Calculated properties

Rh6FeCuGa8 in I4/mmm by MACE-MPA-0 (machine-learned potential) → C44 65.10 GPa, VRH Poisson's ratio 0.352, polycrystalline longitudinal sound velocity 4.857 km s⁻¹, polycrystalline transverse sound velocity 2.321 km s⁻¹, θD^el 324.4 K
FeS in P-6m2, on the lattice of TiS by PET-OMat-S (machine-learned potential) → C44 30.60 GPa, VRH Poisson's ratio 0.027, polycrystalline longitudinal sound velocity 4.197 km s⁻¹, polycrystalline transverse sound velocity 2.926 km s⁻¹, θD^el 384.6 K [experiment: unstrained FeS (tetragonal anti-PbO type, P4/nmm): Debye temperature 257 K (single crystal, calorimetric, relaxation calorimetry)]
RbHfBr3 in P63/mmc by SevenNet-0 (machine-learned potential) → C44 3.62 GPa, VRH Poisson's ratio 0.368, polycrystalline longitudinal sound velocity 2.034 km s⁻¹, polycrystalline transverse sound velocity 0.928 km s⁻¹, θD^el 97.55 K
Al6NP4As in P3m1 by GFN1-xTB (tight binding) → C44 26.79 GPa, VRH Poisson's ratio 0.303, Vickers hardness (empirical model) 4.892 GPa, polycrystalline longitudinal sound velocity 6.658 km s⁻¹, polycrystalline transverse sound velocity 3.538 km s⁻¹, θD^el 433.4 K
Sr2LiO2I in R-3m by SevenNet-l3i5 (machine-learned potential) → C44 13.38 GPa, VRH Poisson's ratio 0.312, polycrystalline longitudinal sound velocity 4.199 km s⁻¹, polycrystalline transverse sound velocity 2.194 km s⁻¹, θD^el 251.7 K
Nb3Cr2Mo4 in P-3m1, on the lattice of Nb3W2Mo4 by MACE-MPA-0 (machine-learned potential) → C44 96.14 GPa, VRH Poisson's ratio 0.338, polycrystalline longitudinal sound velocity 5.467 km s⁻¹, polycrystalline transverse sound velocity 2.703 km s⁻¹, θD^el 354.5 K
CaMgZnSi2 in I-4m2, on the lattice of CaAgZnSi2 by MACE-MPA-0 (machine-learned potential) → C44 31.03 GPa, VRH Poisson's ratio 0.289, polycrystalline longitudinal sound velocity 6.004 km s⁻¹, polycrystalline transverse sound velocity 3.270 km s⁻¹, θD^el 408.9 K
MgMnSi in P4/nmm by r²SCAN (remark: doubtful) → C44 49.30 GPa, mL (most magnetic element) 0.021 Bohr magnetons, VRH Poisson's ratio 0.199, polycrystalline longitudinal sound velocity 6.349 km s⁻¹, polycrystalline transverse sound velocity 3.893 km s⁻¹, θD^el 510.1 K
Hf3TiC2O2 in P-3m1 by SevenNet-l3i5 (machine-learned potential) → C44 19.09 GPa, VRH Poisson's ratio 0.394
Cu3Ag in P63/mmc by MACE-MPA-0 (machine-learned potential) → C44 29.04 GPa, VRH Poisson's ratio 0.369, polycrystalline longitudinal sound velocity 4.171 km s⁻¹, polycrystalline transverse sound velocity 1.898 km s⁻¹, θD^el 267.0 K
V5W3 in P4/mmm by PET-OMAD-S (machine-learned potential) → C44 27.80 GPa, VRH Poisson's ratio 0.408, polycrystalline longitudinal sound velocity 4.716 km s⁻¹, polycrystalline transverse sound velocity 1.859 km s⁻¹, θD^el 260.7 K
CaLiP in P63/mmc by PET-OMat-S (machine-learned potential) → C44 42.72 GPa, VRH Poisson's ratio 0.180, polycrystalline longitudinal sound velocity 6.854 km s⁻¹, polycrystalline transverse sound velocity 4.282 km s⁻¹, θD^el 523.4 K
MgHgGe2As4 in I-4 by GGA-PBEsol → C44 34.96 GPa, VRH Poisson's ratio 0.307, polycrystalline longitudinal sound velocity 4.088 km s⁻¹, polycrystalline transverse sound velocity 2.157 km s⁻¹, θD^el 245.9 K
Ba2NiAl in R3m, on the lattice of Ba2IrAl by r²SCAN → C44 1.65 GPa
Ti5WPt4 in P4/mmm by MACE-MPA-0 (machine-learned potential) → C44 57.94 GPa, VRH Poisson's ratio 0.372, polycrystalline longitudinal sound velocity 4.434 km s⁻¹, polycrystalline transverse sound velocity 2.000 km s⁻¹, θD^el 266.9 K
Hf3VFe4 in P4/mmm by SevenNet-l3i5 (machine-learned potential) → C44 17.69 GPa, VRH Poisson's ratio 0.430, polycrystalline longitudinal sound velocity 4.520 km s⁻¹, polycrystalline transverse sound velocity 1.579 km s⁻¹, θD^el 218.7 K